First-principles data

Formula, Symmetry, Case, Method, Result, expt.
ordered Ga₀.₅Al₀.₅N, "Pmc2₁, no. 26", -1% (001) biaxial strain, HSE, calculated minimum direct band gap 4.508 eV; strain-induced change in total energy 3.428 meV atom⁻¹; half-trace of the in-plane stress tensor (compression negative) -4.914 GPa, -
Ra₂NaO₆Br, "Fm-3m, no. 225", -0.5% (001) biaxial strain, HSE, calculated minimum direct band gap 2.855 eV, -
ScNaS₂O₈, "P-3m1, no. 164", -, PBE0-1/3+SOC, calculated minimum direct band gap 7.832 eV, -
MgRbH₂F, "P4/mmm, no. 123", [110] axis strained uniaxially by +2.25%, DD-RSH-CAM, calculated minimum direct band gap 6.697 eV, -
ZnBeS₂, "P-4m2, no. 115", "(001) plane strained biaxially by +3%, remaining dimensions unchanged", PBE0, calculated minimum direct band gap 4.948 eV, -
ordered Rb₃AuI₀.₅Br₁.₅, "C2, no. 5", -, DD-r2SCANH, calculated minimum direct band gap 5.281 eV, -
TaGaSrS₅, "C2/c, no. 15", -, HSE, calculated minimum direct band gap 0.860 eV; hole effective mass (harmonic mean over directions) 0.316 m_0, -
AlN, Fm-3m, -1% biaxial strain in the (111) plane, vdW-DF-C09, calculated minimum direct band gap 5.792 eV, "AlN (F-43m): smallest direct gap = 5.93 eV (film, spectroscopic ellipsometry)"
Ti₂Mg₂SrO₇, "Imm2, no. 44", pressure: 12 GPa, r²SCAN, calculated minimum direct band gap 3.088 eV, -
AlCdSbSe, "R3m, no. 160", -3.6% (0001) biaxial strain, PBEsol0, calculated minimum direct band gap 1.570 eV, -
AcBr₂I, "Cmcm, no. 63", [010] axis strained uniaxially by +2%, HSE, calculated minimum direct band gap 3.952 eV, -
ordered Mg₀.₅Zn₀.₅S₀.₇₅Te₀.₂₅, "Amm2, no. 38", pressure: 3 GPa, DD-r2SCANH, calculated minimum direct band gap 2.712 eV, -
ordered In₀.₅Al₀.₅P₀.₅As₀.₅, "Pmm2, no. 25", -3.6% (010) biaxial strain, HSE, calculated minimum direct band gap 1.567 eV, -
ordered Mg₀.₂₅Zn₀.₇₅S, "Pmm2, no. 25", -, DD-PBE0, calculated minimum direct band gap 3.893 eV, "Mg0.25Zn0.75S (alloy, P63mc): band gap = 3.95 eV (film, 300 K, optical transmission)"
CH4, C2/c, at 2 GPa, rVV10, calculated minimum direct band gap 7.666 eV, -
GaMgNO, "Pca2₁, no. 29", -, TASK, calculated minimum direct band gap 3.672 eV, -
CsCdInBr2Cl4, C2, on the lattice of CsZnInBr2Cl4, DD-r2SCANH, calculated minimum direct band gap 6.464 eV, -
Bi₂Sr₄O, "I4/mmm, no. 139", in the unit cell of Ca₄Bi₂O, HSE, calculated minimum direct band gap 1.294 eV, -
Ag₂BaS₂, "I4/mmm, no. 139", -, DSH, calculated minimum direct band gap 2.132 eV, -
AlS, Pnnm, -, r²SCAN, calculated minimum direct band gap 2.187 eV, -
AgCuCdSiTe4, I-4, +1% biaxial strain in the (110) plane, HSE, calculated minimum direct band gap 1.086 eV; strain-induced change in total energy 1.481 meV atom⁻¹; half-trace of the in-plane stress tensor (compression negative) 0.793 GPa, -
dreyerite (VBiO₄), -, +1.6% (001) biaxial strain, HSE, calculated minimum direct band gap 3.916 eV, -
ordered Al₀.₅Ga₀.₅Sb₀.₂₅As₀.₇₅, "Pmm2, no. 25", "(001) plane strained biaxially by +1.5%, remaining dimensions unchanged", HSE, calculated minimum direct band gap 1.213 eV; strain-induced change in total energy 5.193 meV atom⁻¹; half-trace of the in-plane stress tensor (compression negative) 2.200 GPa, -
Si₂CN₄, "Aea2, no. 41", -, HSE, calculated minimum direct band gap 5.846 eV, -